Simulation summary

When hexagonal Mg3Y3RhCuZn (#190) ([1-100]–[11-20] shear strain: +1.12%) is calculated with PET-MAD-S 1.6 (machine-learned potential), the strain energy is 0.245 meV/atom and the σ_shear is 0.311 GPa.
We ran PET-OMAD-S (machine-learned potential) on orthorhombic HfCoSi (#62) ([001]–[100] shear strain: +1.8%) and found that its strain energy is 1.465 meV/atom and its σ_shear is 1.865 GPa.
We ran SevenNet-l3i5+D3(BJ) (machine-learned potential) on rhombohedral Kr (#166) (at 8 GPa) and found that its ΔH relative to FCC is -1.620 meV/atom.
When trigonal TaWS2Se2 (#164) is calculated with rVV10, the V/N is 20.7 Å3/atom.
When tetragonal Ca2TcO4 (#139) is calculated with PBEsol, the formation enthalpy is -2.42 eV atom⁻¹.
When layered perovskite Sr2TiO4 (under uniaxial strain of +3% in the [110] direction) is calculated with PBEsol, the lattice parameter a is 3.922 angstrom, the c lattice constant is 12.43 angstrom, the crystallographic density D_x is 4.991 g/cm³, the mean NN distance is 2.103 angstrom, the shortest Sr nearest-neighbour distance is 2.450 angstrom and the d_max from Sr to its first coordination shell is 2.828 angstrom. As measured, unstrained Sr2TiO4 (I4/mmm) has a = 3.885, c = 12.59 Å (powder diffraction) and a density of 4.7 g/cm³.
When tetragonal FeCo2Al3 (#139) is calculated with r2SCAN (remark: doubtful: the average over energy may be far from the value at the Fermi level itself, and can even change the other way), the N(E) within ~0.4 eV of E_F is 0.537 states/eV per atom.
When triclinic C8H9NOS (#2) (at 3 GPa) is calculated with HSE06+D3, the V/N is 8.5 Å3/atom. In the lab, C8H9NOS (P-1) at ambient pressure shows a volume of 10.35 Å³/atom (223 K, diffraction).
We ran PET-OMat-S (machine-learned potential) on tetragonal Pt2Pd3Cu (#123) (under uniaxial strain of +0.8% in the [100] direction) and found that its strain energy is 0.438 meV/atom and its uniaxial tensile stress (negative in compression) is 1.159 GPa.
We ran SevenNet-0 (machine-learned potential) on coesite (SiO2) (#15) (biaxially strained by -2% in the (100) plane) and found that its V/N is 11.5 Å3/atom. Experimentally, unstrained SiO2 (C2/c) has a volume of 11.39 Å³/atom (diffraction).
We ran HSE06 on TiSnPt3Se10 (P3m1) (remark: doubtful: it includes the strain energy of another functional's geometry) and found that its formation enthalpy is -0.61 eV atom⁻¹.
We ran r2SCAN on Mg2Pb3S3Se2 (R-3m) and found that its theoretical smallest direct gap is 1.283 eV.
When rhombohedral PbSrPBr (#160) (keeping the BaSrPBr lattice) is calculated with PET-OMat-S (machine-learned potential), the G_H is 7.45 GPa, the Hill Young's modulus E_H is 17.45 GPa, the single-crystal elastic constant C11 is 35.09 GPa, the single-crystal elastic constant C12 is 6.95 GPa, the single-crystal elastic constant C13 is 3.51 GPa and the single-crystal elastic constant C33 is 6.54 GPa.
When ZrPd5Ga (P4/mmm) (-2% uniaxial strain along [001]) is calculated with r²SCAN+SOC (remark: doubtful), the strain energy is 2.305 meV/atom.
We ran r²SCAN+rVV10 on tetragonal Ti3Ru2Al (#123) and found that its N(E) within ~0.2 eV of E_F is 0.635 states/eV per atom.
When trigonal Sn3Pb3Se5Te (#156) is calculated with SevenNet-l3i5 (machine-learned potential), the V/N is 29.7 Å3/atom.